Within r²SCAN, ThCo$_{2}$Sn$_{2}$ in P4/nmm is found to have a CIELAB chroma C*$_{ab}$ of 3, a perceptual lightness L* of 75.5, a red–green coordinate a* of 0.00, a colour coordinate b* of 3, a lowest plasma energy E$_{p}$ over electric-field directions of 1.68 eV and an E$_{p}$,mid/E$_{p}$,max of the three principal plasma energies of 0.84.
CuAsS$_{2}$ in Pnma was studied in r²SCAN, where its mass per unit volume equals 4.31 g/cm3, its energy above the lowest-energy combination of other phases equals 56 meV/atom and its E$_{coh}$ equals 3.39 eV atom⁻¹.
Sb$_{2}$Se in P$\bar{3}$m1 was studied in r2SCAN+D4, with independent particles, where its k (film, λ = 193 nm) equals 1.58 and its optical constant n of the film at a wavelength of 193 nm equals 0.82.
CdBe$_{2}$Se$_{3}$ in Cmc2$_{1}$ was studied in r2SCAN+rVV10, where its formation energy from the elements equals -0.85 eV atom⁻¹.
Sb$_{8}$Te$_{3}$ in R$\bar{3}$m was studied in r2SCAN+rVV10, where its mass per unit volume equals 6.48 g/cm3, its energy above the lowest-energy combination of other phases equals 4 meV/atom, its E$_{coh}$ equals 2.77 eV atom⁻¹ and its D(E$_{F}$) equals 0.055 per eV per atom.
Within GGA-PBEsol, a (010)-oriented Nb$_{5}$Ge$_{4}$ surface in Pnma is found to have a specific surface energy of 1.76 J m⁻².
ZnInAlTe4 in I-4 (temperature: 300) was studied in r²SCAN, where its r2SCAN Boltzmann-transport lattice thermal conductivity κ$_{l}$ along the best-conducting direction at 300 K equals 4.67 W/mK, its r2SCAN-BTE orientationally averaged lattice thermal conductivity at 300 K in the isotopically pure limit equals 4.55 W/mK, its 4-phonon to total scattering rate ratio for heat-carrying modes (phonon BTE, r2SCAN, 300 K) equals 8.7 %, its Λ at κ$_{cum}$/κ$_{L}$ = 0.5 (r2SCAN phonon BTE, 300 K) equals 92.7 nm, its κ$_{ph}$,a (300 K, r2SCAN BTE) equals 4.67 W/mK and its component of the lattice thermal conductivity tensor along b at 300 K (DFT-r2SCAN, BTE) equals 4.67 W/mK.
Within HSE, ordered BeTe$_{0.6}$Se$_{0.4}$ in I$\bar{4}$m2 is found to have a calculated minimum direct energy gap of 2.72 eV.
InSbS$_{3}$ in Pnma was studied in strained cells' levels (r2SCAN, without spin-orbit coupling), where its hole deformation potential Ξ$_{h}$ equals 1.9 eV.
Within r2SCAN+U, orthorhombic YVO$_{3}$ is found to have a modulus of elasticity in shear of 94 GPa and a Young's modulus of elasticity of 243 GPa.
Ta$_{3}$C$_{2}$ in P$\bar{3}$m1 was studied in r²SCAN, where its formation energy from the elements equals -0.68 eV atom⁻¹.
Within r²SCAN, BaAuSi in P$\bar{6}$m2 is found to have a B$_{0}$ of 61 GPa.
Within r2SCAN+D4, 1T-TiTe$_{2}$ is found to have an E$_{p}$,mid/E$_{p}$,max of the three principal plasma energies of 1 and a solar absorption efficiency of a flat surface of 56 %.
Within r²SCAN, a (01$\bar{1}$5)-oriented Ti$_{3}$N$_{2}$ surface in R$\bar{3}$c is found to have a work function of 3.18 eV.
YNiIn in P$\bar{6}$2m was studied in phonons alone in r2SCAN, at 300 K, where its electron MFP at 300 K (r²SCAN, incl. SOC correction if any) equals 3.8 nm and its ρ$_{ph}$(300 K) equals 47.06 micro-ohm cm.
Ti$_{2}$SnO$_{6}$ in P$\bar{3}$1m was studied in r²SCAN, where its mass per unit volume equals 5.32 g/cm3, its energy above the lowest-energy combination of other phases equals 45 meV/atom and its E$_{coh}$ equals 6.07 eV atom⁻¹.
Measurements on P2Te3O11 (P21/c) find a formation enthalpy of -2594.4 kJ/mol (298 K). Within r2SCANh, P$_{2}$Te$_{3}$O$_{11}$ in P2$_{1}$/c is found to have a formation energy from the elements of -1.62 eV atom⁻¹.
Gd$_{3}$YV$_{4}$O$_{16}$ in C222 (temperature: 300, grain: 20, mass of: Y, mass: 157.2) was studied in Boltzmann equation in r2SCAN+U, with Y's mass set to 157.2 (remark: without scattering by spins), where its κ$_{lat}$,b(300 K) from r²SCAN+U BTE calculations with the mass of one atomic species changed equals 6.65 W/mK, its κ$_{L}$ along c at 300 K (r2SCAN+U BTE, modified mass for one element) equals 6.42 W/mK and its orientation-averaged lattice thermal conductivity κ$_{lat}$ with boundary scattering in 20 nm grains and a modified mass for one element (r²SCAN+U, BTE, T = 300 K) equals 3.14 W/mK.
Within r²SCAN, ThFe$_{2}$Al$_{10}$ in Cmcm is found to have a formation energy from the elements of -0.29 eV atom⁻¹.
Within G0W0 from r2SCAN (with r2SCAN's spin-orbit coupling added), Rb$_{3}$TeSe$_{2}$ in P$\bar{6}$2m is found to have a smallest direct bandgap in single-shot GW (G₀W₀) with spin–orbit effects of 2.98 eV and a calculated E$_{g}$,dir − E$_{g}$ (G0W0+SOC) of 0.77 eV.
Within r²SCAN, Zn$_{2}$AlO$_{2}$N in Cmc2$_{1}$ is found to have a modulus of elasticity in shear of 66 GPa and a Young's modulus of elasticity of 175 GPa.
Within r²SCAN, MgGa$_{2}$SiN$_{4}$ in Pmn2$_{1}$ is found to have a mean atomic volume of 11.0 A^3/atom.
LiPtGe in P6$_{3}$/mmc was studied in r2SCAN, for the best-conducting or the mean polarisation (remark: above a zero of ε1 at 4.34 eV that is too damped to count), where its energy of the first plasmon for the polarisation of highest conductivity or averaged over polarisations equals 17.85 eV.
Within r²SCAN, L12 YPt$_{3}$ is found to have a bulk resistivity at room temperature of 14.4 micro-ohm cm.
Within r2SCAN+D4, Cd$_{3}$O(OH)$_{4}$ in P$\bar{3}$m1 is found to have a modulus of elasticity in shear of 21 GPa and a Young's modulus of elasticity of 57 GPa.
rhombohedral Ni$_{3}$C (wavelength: 633, thickness: 10) was studied in GGA-PBEsol, where its average 400–700 nm optical absorption per particle volume for a small spherical nanoparticle in water equals 15.5 μm² per μm³, its average 700–1350 nm optical absorption per particle volume for a small spherical nanoparticle in water equals 5.9 μm² per μm³ and its imaginary part of the interband dielectric function averaged over 800–2500 nm equals 37.1.
Within HSE06+D3, CClF$_{3}$ in Cmc2$_{1}$ is found to have a calculated band gap E$_{g}$ of 8.51 eV.
Sr2Fe3Sb(PO4)6 in R3 was studied in r2SCAN+U+rVV10, where its mean atomic volume equals 12.4 A^3/atom.
Within r²SCAN, the (21-31) surface of NaAg3Ga2 in P6/mmm is found to have a specific surface energy of 0.79 J m⁻².
In experiments on HfO2 (P21/c), the thermal conductivity is 1.14 W/(m K) (monoclinic). monoclinic HfO2 in P21/c was studied in Boltzmann equation in r2SCAN, where its relative coherence contribution to the lattice thermal conductivity at 300 K (r2SCAN) equals 2.87 %, its κ$_{L}$ anisotropy (max/min) at 300 K from the r²SCAN phonon BTE equals 1.35, its lowest principal lattice thermal conductivity at 300 K from the phonon Boltzmann equation with r2SCAN force constants equals 10.30 W/mK, its mean relative phonon linewidth at 300 K (r2SCAN) equals 1.4 % and its mean κ$_{lat}$ at T = 300 K obtained by solving the phonon Boltzmann equation with r2SCAN force constants equals 12.35 W/mK.
When Ga2AlN3 (alloy, P63mc) is measured, the band gap is 4.09 eV (film, photoluminescence peak). Within r²SCAN, Ga$_{2}$AlN$_{3}$ in Cmc2$_{1}$ is found to have a calculated minimum direct energy gap of 3.18 eV.
La4Mg in I4/mmm was studied in r²SCAN, where its formation energy from the elements equals -0.07 eV atom⁻¹.